Compound & Space group & System & Theory & Result & expt. \\
\hline
SnSb2Te4 & - & Bi substituting for Sn in a sheet, under +1% of biaxial strain in its plane, 1 in 4 & HSE & calculated widest gap in the density of states around E$_{F}$ 0.650 eV; calculated HOMO-LUMO energy gap ΔE$_{HL}$ 0.000 eV & - \\
PbSnSSe & R3m & - & GGA-PBE & calculated widest gap in the density of states around E$_{F}$ 0.243 eV; calculated HOMO-LUMO energy gap ΔE$_{HL}$ 0.243 eV & - \\
Mg$_{2}$ZnO$_{3}$ & Immm, no. 71 & (001) biaxial strain ε = +1.5% (a {110} plane of the underlying cubic structure) & PBE+D3(BJ) & calculated widest gap in the density of states around E$_{F}$ 2.865 eV; calculated HOMO-LUMO energy gap ΔE$_{HL}$ 2.865 eV & - \\
spinel MgRh$_{2}$O$_{4}$ & - & neutral point defect V$_{Mg}$, supercell size: 28 atoms & r²SCAN & calculated widest gap in the density of states around E$_{F}$ 1.154 eV; calculated HOMO-LUMO energy gap ΔE$_{HL}$ 0.000 eV & - \\
Cd2Zn2S3Se & Pm & neutral Se interstitial, 32-atom cell & r²SCAN & calculated widest gap in the density of states around E$_{F}$ 1.474 eV; calculated HOMO-LUMO energy gap ΔE$_{HL}$ 1.474 eV & - \\
NaGe3P3 & Pmc21 & - & HSE06@PBE & calculated widest gap in the density of states around E$_{F}$ 1.716 eV; calculated HOMO-LUMO energy gap ΔE$_{HL}$ 1.716 eV & band gap = 2.06 eV (powder, diffuse reflectance) \\
In$_{4}$Ga$_{2}$P$_{3}$As$_{3}$ & P1, no. 1 & neutral point defect As$_{P}$ (site 3 of 3), supercell size: 24 atoms & HSE & calculated widest gap in the density of states around E$_{F}$ 0.878 eV; calculated HOMO-LUMO energy gap ΔE$_{HL}$ 0.878 eV & - \\
InAl$_{2}$P$_{2}$As & P3m1, no. 156 & point defect Si$_{As}$, 1 of 9 replaced & HSE & calculated widest gap in the density of states around E$_{F}$ 1.806 eV; calculated HOMO-LUMO energy gap ΔE$_{HL}$ 0.000 eV; largest atomic spin magnetic moment 0.089 Bohr magnetons & - \\